## V2AlZn2 (space group P1)
r2SCAN results
atomic volume: 14 Å3/atom

## NaMnCl3 (space group R-3), -3% biaxial strain in the (11-20) plane
PBEsol results
atomic volume: 22 Å3/atom
observed: unstrained NaMnCl3 (R-3): volume 23.36 Å³/atom (diffraction)

## orthorhombic Y2Ir2In (space group Immm, #71)
HISS results
atomic volume: 21 Å3/atom

## tetragonal CaRuPtSi2 (space group I-4m2, #119)
LDA results
atomic volume: 16 Å3/atom

## trigonal CdZn3S3Te (space group P3m1, #156)
r2SCAN-L results
atomic volume: 23 Å3/atom

## trigonal Zr2SSe3 (space group P-3m1, #164)
GFN1-xTB (tight binding) results
remark: doubtful: it relaxed to a cell whose proportions differ from the given one's by over 8%
atomic volume: 24 Å3/atom

## MgSnF6 (space group C2/m)
rev-vdW-DF2 results
atomic volume: 14 Å3/atom

## tetragonal CsSrSb (space group P4/nmm, #129)
PET-OMat-S+D3(BJ) (machine-learned potential) results
atomic volume: 47 Å3/atom

## tetragonal CaMg4Ge3 (space group P4/mmm, #123)
PBEsol results
atomic volume: 22 Å3/atom

## tetragonal BaAuIn2Ge (space group I4mm, #107)
LDA results
atomic volume: 24 Å3/atom

## rhombohedral CdZnIn4O8 (space group R3m, #160)
SevenNet-l3i5 (machine-learned potential) results
atomic volume: 14 Å3/atom

## orthorhombic Sr2Bi2S7 (space group Imma, #74)
r2SCAN results
atomic volume: 27 Å3/atom